Q: What does r2SCAN+rVV10 give for CPNF<sub>2</sub> (P2<sub>1</sub>/m)?
A: The formation enthalpy is -0.97 eV atom⁻¹.

Task: estimate the DFT (r2SCAN) result for ScAg2Ga (Fm-3m).
Answer: bulk elastic modulus 102 GPa

Task: estimate the r2SCAN+rVV10 result for LiSr<sub>2</sub>Mg<sub>2</sub>As<sub>3</sub> (P6<sub>3</sub>/mmc).
Answer: formation enthalpy -1.18 eV atom⁻¹

Task: estimate the r2SCAN linear response result for K<sub>2</sub>Mn<sub>3</sub>S<sub>4</sub> (Ibam) (transition: Néel).
Answer: θ<sub>CW</sub> (linear response) -1777 K

Q: What does r2SCAN with spin-orbit coupling in second variation give for Mn<sub>2</sub>FeSb<sub>2</sub> (Ibam)?
A: The orbital magnetic moment of the most magnetic atom (r2SCAN) is 0.022 μ_B.

Q: What does DFT (r2SCAN) give for LuGaF<sub>6</sub> (Fm-3m)?
A: The total magnetic moment per atom is 0.00 μB/atom.

Q: What does r2SCAN+U give for NiO (P63/mmc)?
A: The density is 6.75 g/cm^3 and the energy relative to competing phases is 28 meV atom⁻¹.
Experiment gives NiO (bunsenite, Fm-3m) a density of 6.808 g/cm³.

Task: estimate the DFT (PBE) result for V2SiS (P-6m2).
Answer: calculated bandgap energy 0.00 eV

Task: estimate the hybrid DFT (HSE06) result for ZrOS (P213).
Answer: total magnetic moment per atom 0.00 μB/atom

Q: What does hybrid DFT (HSE06) give for LiBPO<sub>4</sub>F (Cc)?
A: The calculated bandgap energy is 8.51 eV.

Q: What does DFT (PBE) give for Ce<sub>2</sub>Co<sub>3</sub>Si (R-3m)?
A: The cell volume per atom is 15.3 Å^3/atom.

Task: estimate the DFT (r2SCAN) result for Re4CoSi (I422).
Answer: density 17.20 g/cm^3, energy relative to competing phases 50 meV atom⁻¹, crystal binding energy relative to isolated atoms 6.70 eV atom⁻¹ and density of states at the Fermi level 0.86 per eV per atom

Task: estimate the DFT (r2SCAN) result for LiCa<sub>2</sub>Os<sub>3</sub> (R-3m).
Answer: formation enthalpy 0.02 eV atom⁻¹

Q: What does DFT (r2SCAN) give for Li<sub>2</sub>SiN<sub>2</sub> (I-42d)?
A: The calculated E<sub>g</sub> (direct) is 5.32 eV.

Task: estimate the DFT (PBE) result for Fe<sub>7</sub>Co<sub>4</sub>Si<sub>5</sub> (Amm2).
Answer: cell volume per atom 10.9 Å^3/atom

Q: What does r2SCAN+rVV10 give for Na<sub>2</sub>LiIn<sub>2</sub>Bi<sub>3</sub> (Cmcm)?
A: The calculated bandgap energy is 0.00 eV.

Q: What does DFT (r2SCAN) give for strontium tungstate (SrWO<sub>4</sub>) (I4<sub>1</sub>/amd)?
A: The density is 5.49 g/cm^3, the energy relative to competing phases is 49 meV atom⁻¹ and the crystal binding energy relative to isolated atoms is 6.36 eV atom⁻¹.
Experimentally, SrWO4 (scheelite, I41/a) has a density of 6.354 g/cm³.

Task: estimate the hybrid DFT (HSE06) result for Sr2GaSbO6 (R-3).
Answer: calculated E<sub>g</sub> (direct) 3.30 eV

Task: estimate the DFT (r2SCAN) result for ferberite (FeWO4) (P2/c).
Answer: calculated E<sub>g</sub> (direct) 0.44 eV

Task: estimate the DFT (PBEsol) result for Heusler GdAu<sub>2</sub>In.
Answer: f → unoccupied band transition energy within Hubbard-I 8.0 eV

Q: What does hybrid DFT (HSE06) give for sodium zinc orthosilicate (Na<sub>2</sub>ZnSiO<sub>4</sub>) (Pc)?
A: The calculated E<sub>g</sub> (direct) is 5.30 eV.

Q: What does DFT (r2SCAN) give for Nb4Co5Ni2Ga4 (I-42m)?
A: The total magnetic moment per atom is 0.44 μB/atom.

Q: What does r2SCAN+U give for Ti8O11 (C2/m)?
A: The cell volume per atom is 10.9 Å^3/atom.

Q: What does DFT (r2SCAN) give for 2H-AgFeO2 (P63/mmc)?
A: The largest atom-resolved magnetic moment is 3.88 μ_B, the spontaneous magnetization is 0.00 T and the FM stabilisation energy against the most favourable competing order is -41 meV per magnetic atom.

Q: What does DFT (r2SCAN) give for Co<sub>7</sub>Al (Fm-3m)?
A: The cell volume per atom is 11.1 Å^3/atom.

Q: What does DFT (r2SCAN) give for KWSbO<sub>6</sub> (C2)?
A: The cell volume per atom is 13.8 Å^3/atom.

Task: estimate the DFT (PBE) result for tungsten diselenide (WSe<sub>2</sub>) (R3m).
Answer: cell volume per atom 24.6 Å^3/atom
Experimentally, WSe2 (P63/mmc) has a volume of 20.26 Å³/atom (diffraction).

Q: What does DFT (r2SCAN) give for Li2RuSbO6 (Pnn2)?
A: The density is 5.23 g/cm^3, the energy relative to competing phases is 17 meV atom⁻¹ and the crystal binding energy relative to isolated atoms is 4.55 eV atom⁻¹.

Task: estimate the DFT (PBE) result for HfTa4B4C (Immm).
Answer: total magnetic moment per atom 0.00 μB/atom

Q: What does DFT (PBE) give for TmB3O6 (R3)?
A: The bulk elastic modulus is 163 GPa.

Task: estimate the DFT (PBE) result for Cs<sub>2</sub>MnAuCl<sub>6</sub> (I4/mmm).
Answer: cell volume per atom 31.8 Å^3/atom

Task: estimate the the learned potential PET-MAD, at its own relaxed structure and not DFT's result for cesium auride (CsAu) (F-43m).
Answer: MLIP-relaxed volume 65.47 Å^3/atom, formation energy from a machine learning potential at its own optimized geometries -0.124 eV atom⁻¹ and MLIP energy above competing phases (MLIP-relaxed structures) 221 meV atom⁻¹
In the lab, CsAu (Pm-3m) shows a volume of 38.60 Å³/atom (293 K, diffraction).